DFT results

Q: What does SCAN+rVV10 give for WPt3In2 (P4/mmm)?
A: The volume is 16.3 Å³/atom.

Q: What does rMS-RPBEl give for TaTiN2 (P-62m)?
A: The E_form is -1.12 eV atom⁻¹.

Task: estimate the DFT (r2SCAN) result for NbRu7 (Fmm2).
Answer: electronic DOS in a window of about ±0.2 eV centered on the Fermi energy 0.838 states/eV per atom

Task: estimate the optB86b-vdW result for gallium(I) oxide (Ga2O) (P63mc) (remark: doubtful: it includes the strain energy of another functional's geometry).
Answer: E_form -0.85 eV atom⁻¹
As measured, Ga2O (phase not stated) has a formation enthalpy of -85 kcal/mol (298 K).

Task: estimate the Stillinger-Weber (force field) result for CdZn3Se2Te2 (Cm).
Answer: lowest zone-center optical phonon frequency (negative if imaginary) 71.08 cm⁻¹

Task: estimate the LAK result for RbKZn2Bi2 (P-3m1) (on the lattice of RbKZn2Sb2) (remark: doubtful: so small a gap may close between the k-points).
Answer: theoretical energy band gap 0.06 eV

Q: What does r2SCAN+SOC give for ZrNb2Si2 (P4/mbm)?
A: The volume is 16.7 Å³/atom.

Q: What does PET-MAD-S 1.6 (machine-learned potential) give for BeSe (P42/mnm) (-2% uniaxial strain along [001]) (remark: without LO-TO splitting)?
A: The highest optical phonon frequency at Γ is 578 cm⁻¹.
As measured, BeSe (F-43m) has a highest zone-centre phonon of 501 cm⁻¹ (film, Raman scattering).

Task: estimate the DFT (PBEsol) result for ordered VGe0.25Sn0.75 (P-43m) (remark: not the ground state).
Answer: E_form 1.28 eV atom⁻¹

Task: estimate the hybrid DFT (HSE06) result for Mg2ZnSSe2 (P3m1).
Answer: theoretical energy band gap 3.08 eV

Q: What does DFT (PBEsol) give for B2NP (Pmn21)?
A: The θD from elastic constants is 1271 K and the orientationally averaged effective hole mass (harmonic average) is 0.372 mₑ.

Task: estimate the DFT (PBEsol) result for Cs4OBrI (I4mm) (remark: doubtful).
Answer: mean electronic dielectric constant ε∞ 3.022 and polarization-averaged long-wavelength refractive index 1.738